Formula  Symmetry  System  Theory  Remark  Result  expt.
Ba₂OS  R3̄m  -  GGA-PBEsol  doubtful  low-frequency dielectric constant 38.0  -
VHfCN  P4/mmm  -  revPBE  doubtful  net spin moment 0.06 Bohr magnetons per atom  -
WMo7N8  Cm  at 6 GPa  revPBE  -  calculated energy band gap 0.00 eV  -
YbSiCO  P3m1  on the lattice of EuSiCO  GGA-PBEsol  4f levels left out  calculated energy band gap 0.00 eV  -
Al₂O₂Se  I4/mmm  -  LDA  -  density of states N(E) averaged over approximately EF ± 0.2 eV 0.136 states/eV per atom  -
indium aluminum oxide InAlO₃  P6₃/mmc  at 3 GPa  mBJ  -  calculated Eg^dir 4.726 eV  -
AlN  F-43m  -  GW (G₀W₀@PBE)  -  calculated energy band gap 4.71 eV  band gap = 5.34 eV (zincblende)
titanium nickel silicide TiNiSi  P6̄2m  -  PET-OMat-S (machine-learned potential)  -  wavenumber of the lowest-lying optical phonon at the Brillouin zone centre (negative if imaginary) 129.6 cm^-1  -
Sn3SiO8  Immm  -  revPBE  -  me* 0.23 m_e  -
NiPtS2  P-3m1  -  MACE-MPA-0 (machine-learned potential)  -  elastic constant C11 104.5 GPa; elastic constant C12 144.1 GPa; elastic constant C13 95.72 GPa; elastic constant C33 218.9 GPa; elastic constant C44 -26.72 GPa  -
manganomanganic oxide (Mn₃O₄)  I4₁/amd  -1.5% uniaxial strain along [001]  MACE-MPA-0 (machine-learned potential)  not the ground state  V/N 11.9 Å3/atom  unstrained Mn3O4 (I41/amd): volume = 11.21 Å³/atom (diffraction)
cubic perovskite barium metatitanate  -  -  GGA-PBE  -  calculated Eg^dir 1.942 eV  band gap = 3.41 eV (thermal gap from high-temperature equilibrium conductivity (above 600 C), conductivity minimum vs PO2)
intermetallic Au₃In  Pm3̄m  -  MACE-MPA-0 (machine-learned potential)  -  wavenumber of the lowest-lying optical phonon at the Brillouin zone centre (negative if imaginary) 47.36 cm^-1  -
Nb₃AsP₂  Cm  Cm order with 42% unlike pairs  PET-OMAD-S (machine-learned potential)  -  V/N 16.1 Å3/atom  -
gallium monotelluride (GaTe)  -  2D form  GGA-PBE  -  electron affinity χ 3.89 eV  -
intermetallic MnFe₃  Pmm2  -  GGA-PBEsol  -  longest Mn bond length in the first coordination shell 2.455 Å  -